Computed values

PET-OMAD-S (machine-learned potential) gives AlBP2 (P-4m2) (pressurized to 10 GPa) an orientation-averaged phonon thermal conductivity at 300 K of 90.70 W/(m K), a lattice thermal conductivity perpendicular to the c axis at 300 K of 101.2 W/(m K), a c-axis lattice thermal conductivity at 300 K of 69.75 W/(m K) and an average lattice thermal conductivity of the isotopically pure crystal at 300 K of 91.80 W/(m K).

DFT-PBEsol predicts that B2 RuTi (Pm-3m) has a mean atomic volume of 14 Å^3/atom. When it is measured, the volume is 14.47 Å³/atom (diffraction).

DFT (LDA) gives Au (Fm-3m) (+1% biaxial strain in the (001) plane) a DOS within ~0.2 eV of E_F of 0.285 states/eV per atom, an avg. Fermi velocity v_F of 13.35 10⁵ m/s, a direction-averaged Drude plasma frequency of 8.890 eV, an in-plane Drude plasma frequency of 8.891 eV, an ω_p ∥ c of 8.888 eV and a direction-averaged resistivity scaling figure of merit (ρ_0λ) of 8.385 10⁻¹⁶ Ω m². Experimentally, unstrained Au (Fm-3m) has a plasma energy of 9.06 eV (Drude fit to measured dielectric function), a plasma energy of 9.03 eV (by Drude fit to optical constants) and a plasma energy of 8.6 eV (Drude fit to optical data).

hybrid DFT (HSE06) gives Ga3P2Sb (I-4m2) (using the Ga3As2Sb cell parameters) a calculated band gap E_g of 0.9 eV. As measured, Ga3P2Sb (alloy, F-43m) has a band gap of 1.7 eV (film, spectroscopic ellipsometry).